DFT results

| crystal | space group | system | experimental value | functional | remark | result |
|---|---|---|---|---|---|---|
| germania (GeO₂) | C222₁ | - | - | GLLB-SC | - | mean electron effective mass 0.53 electron masses |
| InC | P63/mmc | - | - | DFT (r2SCAN) | - | lowest optical phonon at the zone centre (negative if imaginary) 66.94 cm⁻¹ |
| In4PAs2Sb | R3m | +3% biaxial strain in the (0001) plane | - | DFT (PBEsol) | - | strain normal to the (0001) plane -1.855 % |
| TaMnCoAl | F-43m | - | - | DFT (LDA) | without LO-TO splitting | highest zone-center phonon frequency 342 cm⁻¹ |
| thallium copper bromide TlCu₂Br₃ | Cmcm | - | - | AM05 | - | lowest optical phonon at the zone centre (negative if imaginary) 20.65 cm⁻¹ |
| hexagonal La2O3 | P-3m1 | - | La2O3 (Ia-3): volume = 18.62 Å³/atom (diffraction) | DFT (PBE) | - | volume 16.8 Å³ per atom |
| Nb₅CN₄ | R3̄m | - | - | AM05 | doubtful: it includes the strain energy of another functional's geometry | formation energy -1.02 eV per atom |
| Al3As2Bi | P3m1 | - | - | PET-MAD-S 1.6 (machine-learned potential) | - | formation energy -0.35 eV per atom |
| PdPtGeSi | Pm | under biaxial strain of -1% in the (001) plane | - | DFT (PBEsol) | - | longest distance from Pt to its first shell of neighbours 2.935 Å; strain normal to the (001) plane 1.072 % |
| 4H-silicon carbide | - | under biaxial strain of +1.5% in the (0001) plane | - | GFN1-xTB (tight binding) | - | energy relative to the unstrained cell 7.588 meV/atom; mean in-plane stress, positive in tension 7.006 GPa |
| titanium tantalum germanide TiTaGe₂ | Cmmm | - | - | SCAN | - | density of states within about 0.2 eV of the Fermi level 0.467 states/eV per atom; mean Fermi velocity 4.839 10⁵ m/s |
| AuTe₂I | Pmma | under biaxial strain of -1% in the (001) plane | - | DFT (PBEsol) | - | longest distance from I to its first shell of neighbours 4.039 Å; strain normal to the (001) plane 1.090 % |